Simulation summary

* 4H-silver [P63/mmc]: PBEsol unit cell dimension a 2.874 Å, cell parameter along the c axis 9.332 Å; vs experiment: a = 2.886, c = 10 Å (diffraction)
* Mg4Nb4FeRu3Ni4 [P-43m]: BEEF-vdW mean atomic volume 14.8 Å3/atom